DFT results

BaPbZn<sub>2</sub>O<sub>2</sub>S<sub>2</sub> (space group P3m1, No. 156) | HSE06 | calculated bandgap energy 3.16 eV
C<sub>16</sub>H<sub>24</sub>F<sub>4</sub>CuN<sub>2</sub> (space group C2, No. 5) | rVV10 | net spin moment 0.02 μB/atom
delta-MoN (space group P6<sub>3</sub>mc, No. 186) | PBEsol | atomic volume 9.8 A^3/atom [experiment: volume 10.01 Å³/atom (diffraction)]
C<sub>4</sub>H<sub>7</sub>N<sub>3</sub>Se<sub>2</sub> (space group P2<sub>1</sub>/c, No. 14) | rVV10 | bulk elastic modulus 11 GPa
ZnIn4P4Se (space group R3m) | HSE06 | calculated bandgap energy 1.36 eV
ScBi2FeO6 (space group R-3) | vdW-DF-C09 (remark: doubtful) | electron effective mass 2.59 m₀
In<sub>5</sub>P<sub>3</sub>As<sub>2</sub> (space group C2, No. 5) | r²SCAN | mass density 5.065 g/cc | mean nearest-neighbour (NN) spacing 2.575 Å | unit-cell parameter a 13.38 Å | lattice parameter b 5.984 Å | unit-cell parameter c 9.459 Å | angle between the a and c axes of the conventional cell 135.0 deg
MgSb<sub>4</sub>Te<sub>7</sub> (space group P-3m1, No. 164) | HSE06 | calculated bandgap energy 0.57 eV
ReCr5 (space group Cmmm) | SevenNet-l3i5 (machine-learned potential) | Voigt–Reuss–Hill shear modulus 73.57 GPa | polycrystalline Young's modulus (Hill) 199.3 GPa | Poisson's ratio (Voigt–Reuss–Hill average) 0.354 | longitudinal wave speed c<sub>L</sub> in a polycrystal 5.687 km s⁻¹ | transverse sound velocity v<sub>t</sub> of the polycrystalline aggregate 2.701 km s⁻¹ | Θ<sub>D</sub> (elastic) 392.5 K
Pt<sub>3</sub>Hg<sub>5</sub> (space group Cmmm, No. 65) | r²SCAN | mean density of states in a window of roughly ±0.2 eV centred on E<sub>F</sub> 0.271 states/eV per atom
FePTe<sub>4</sub> (space group C2/m, No. 12) | rev-vdW-DF2 | formation enthalpy 0.00 eV per atom
SmFe2C2 (space group I4/mmm) | PBEsol | atomic volume 11.5 A^3/atom
OsPt4Ni3 (space group I4/mmm) | PBEsol | net spin moment 0.21 μB/atom
Y2TaNbN4O2 (space group Pm) | HLE16 | calculated bandgap energy 2.37 eV
Co<sub>3</sub>Cu<sub>7</sub> (space group C2/m, No. 12) | OFR2 | calculated bandgap energy 0.00 eV
In<sub>2</sub>Te<sub>2</sub>S<sub>3</sub> (space group C2/m, No. 12) | r2SCAN+rVV10 | electron effective mass 0.16 m₀